Co3AgCu4 (No. 25) | DFT (r2SCAN) | density of states within about 0.2 eV of the Fermi level 0.559 states/eV per atom | spin polarisation near the Fermi level -47.88 % | largest spin moment on one atom 1.912 μB
Cs3TiF6 (No. 139) | DFT (LDA) | theoretical band gap 0.0 eV
ordered Hf0.5Zr1.5PbAs (No. 164), P-3m1 configuration, 17% heteroatomic pairs | DFT (r2SCAN) | formation energy -0.8 eV/atom
scheelite-type LuVO4, +3% [110] uniaxial strain | DSH | onset of strong absorption (10 per μm) 5.567 eV | reflectance at 589 nm 13.35 % | refractive index at 589 nm 2.151 | extinction coefficient at 589 nm 0.000 | refractive index at 193 nm 2.605 | extinction coefficient at 193 nm 1.183
SnSb2O6 (No. 15), biaxial ε∥ = -2.4%, (001) plane | M06-SX | theoretical smallest direct gap 0.813 eV
Mn2Ga2Si (No. 164), biaxial ε∥ = -1%, (0001) plane | DFT (LDA) | density of states within about 0.2 eV of the Fermi level 0.773 states/eV per atom | spin polarisation near the Fermi level -2.92 % | largest spin moment on one atom 1.356 μB | magnetocrystalline anisotropy (positive for an easy axis) 0.095 meV/atom | magnetocrystalline anisotropy per volume (positive for an easy axis) 1.158 MJ/m³ | orbital moment of the most magnetic element 0.029 μB
C2H6I5SeTa (No. 36) | MS1 (remark: doubtful) | mean electron effective mass 1.85 m_e
Ba2CoCuN2 (No. 47) | PET-OMat-S (machine-learned potential) | volume 19 Å³/atom
K2InH5 (P4/mmm) | DFT (LDA) | volume 16 Å³/atom
ordered Cs0.5Rb0.5LiTe (No. 99) | DFT (PBEsol) (remark: without LO-TO splitting) | highest zone-center phonon frequency 314 cm-1
PtPd2Sn (No. 123) | RPA@r²SCAN | formation energy -0.5 eV/atom
Ba3NbFe2S9 (No. 164), P = 1 GPa | DFT (PBEsol) | density of states within about 0.4 eV of the Fermi level 0.554 states/eV per atom | spin polarisation near the Fermi level -31.69 % | largest spin moment on one atom 2.598 μB
ErAuZn4 (No. 216) | DFT (r2SCAN) | net magnetic moment 0.5 μB/atom
Ba2LuRuO6 (Fm-3m), started as P-1 | SOGGA (remark: not the ground state; doubtful: differences from other cells or methods may come from unequal k-meshes, smearings or other settings) | largest spin moment on one atom 1.828 μB; vs experimental value: ordered moment 2.43 μB (powder, for Ru, 5 K, elastic neutron scattering)
C6H16O14 (P-1) | rVV10 | hole mass (harmonic mean over directions) 1.853 m_e
TlSe-type In0.5Ga0.5Se (No. 140), I4cm before relaxation | hybrid DFT (HSE06) | density of states within about 0.4 eV of the Fermi level 0.102 states/eV per atom
CSe2 (Pa-3), at 1 GPa | TASK | theoretical band gap 3.2 eV
AuCu2GaS4 (I-42m), +1% biaxial strain in the (001) plane | DFT (r2SCAN) | reflectance at 589 nm 2.535 % | refractive index at 589 nm 1.196 | extinction coefficient at 589 nm 0.293 | refractive index at 193 nm 2.086 | extinction coefficient at 193 nm 1.443
GaSbO4 (No. 30) | AM05 | formation energy -1.5 eV/atom
C14H16N2Se6 (No. 2), P = 4 GPa | HISS (remark: doubtful) | hole mass (harmonic mean over directions) 1.382 m_e
ordered Mg0.25Cd0.75Se0.5Te0.5 (No. 156) | DFT (PBEsol) | volume 31 Å³/atom
SrCaOsH6 (No. 216) | DFT (PBEsol) | bulk modulus 58 GPa
Sc3S (No. 63), +3% [010] uniaxial strain | DFT (PBEsol) | theoretical band gap 0.0 eV
KMn4As3 (No. 123) | optPBE-vdW (remark: doubtful: it relaxed to a cell whose proportions differ from the given one's by over 8%) | net magnetic moment 1.2 μB/atom
PbAl2S4 (I422) | vdW-DF2 (remark: without LO-TO splitting) | highest zone-center phonon frequency 476 cm-1
ordered Sc0.5Ga0.5N (No. 166), in the unit cell of InGaN2 | DFT (r2SCAN) | mean distance to the nearest neighbour 2.211 Å | mean distance from the Sc site to its 6 nearest neighbours 2.258 Å
Rh2Pt3Cu2 (No. 160), P = 16 GPa | DFT (PBEsol) | volume 13 Å³/atom
Li2HCl (No. 166), biaxial ε∥ = +3%, (0001) plane | WC | lowest optical phonon at the zone centre (negative if imaginary) 203.2 cm⁻¹
XeF4 (No. 87), P = 2 GPa | GW (G0W0@PBEsol) | theoretical band gap 6.9 eV
C6Al2Cl10N2S4 (No. 2), P = 0.5 GPa | HSE06+D3(BJ) (remark: doubtful) | hole mass (harmonic mean over directions) 3.304 m_e
Cu2HgSnS4 (No. 121), -4.5% [100] uniaxial strain | GAM (remark: doubtful: so small a gap may close between the k-points) | theoretical band gap 0.0 eV; vs experimental value: unstrained Cu2HgSnS4 (I-42m): band gap 0.83 eV (powder, UV/Vis/NIR diffuse reflectance)
Ga6Se5S (No. 156) | PET-OMAD-S+D3(BJ) (machine-learned potential) | bulk modulus 39 GPa